Compound, Symmetry, Case, experiment, Method, Remark, Result
GaCdIr2, P4/mmm, -, -, GGA-PBEsol, -, θ_D from the mean sound velocity 295.2 K
AuPdZr2, P4/mmm, -, -, GGA-PBEsol, without LO-TO splitting, highest Γ-point phonon frequency 208 1/cm
NiAu8, I4/mmm, -, -, PET-OMat-S (machine-learned potential), without LO-TO splitting, highest Γ-point phonon frequency 139 1/cm
AlPOTeSe2, P1, -, -, PBEsol+D3(BJ), doubtful, electron effective mass m* 0.81 mₑ
Pd3Zr, Pm-3m, -, Pd3Zr (P63/mmc): volume 15.74 Å³/atom (diffraction), r²SCAN, -, V/N 16.0 Å^3/atom
AlY2ScN4, R-3m, -, -, PET-MAD-S 1.6 (machine-learned potential), -, formation enthalpy -1.78 eV/atom
RbCs3Fr2H6, Cm, -, -, r²SCAN, -, formation enthalpy -0.24 eV/atom
GaAlB2As4, Cm, on the lattice of GaAlB2P4, -, PET-MAD-S 1.6 (machine-learned potential), without LO-TO splitting, highest Γ-point phonon frequency 744 1/cm
Zr3TiV4Ge4, I4mm, -, -, r2SCAN+D3(BJ)-ATM, -, V/N 16.2 Å^3/atom
NbCsRb2Se4, I-42m, -, -, GGA-PBEsol, -, volumetric mass density 3.277 g/cm³; average nearest-neighbor distance ⟨d_NN⟩ 2.779 Å; length of lattice vector a 7.593 Å; cell length c 12.52 Å; Se-site bond distance averaged over the first neighbor shell 2.398 Å
AlNb4SiC2, P-6m2, -, -, MACE-MPA-0 (machine-learned potential), -, lowest zone-centre optic mode frequency (negative when imaginary) 82.09 1/cm
LaRhPb3, I4mm, -, -, PET-OMAD-S (machine-learned potential), -, V/N 27.0 Å^3/atom
Cd2AlAsN4, Pmn21, -, -, LDA, -, electron effective mass m* 0.19 mₑ
ZnAu4, I4/mmm, -, -, r²SCAN, -, intrinsic resistivity at 300 K 6.7 μΩ cm
scandium monotelluride, P6_3/mmc, +1.6% biaxial strain in the (0001) plane, -, HSE, -, density of states N(E) averaged over approximately E_F ± 0.2 eV 0.434 states/eV per atom; strain energy 3.277 meV per atom; half-trace of the in-plane stress tensor (compression negative) 1.304 GPa
ZrK2TeO6, Fm-3m, -, -, GGA-PBEsol, -, V/N 13.0 Å^3/atom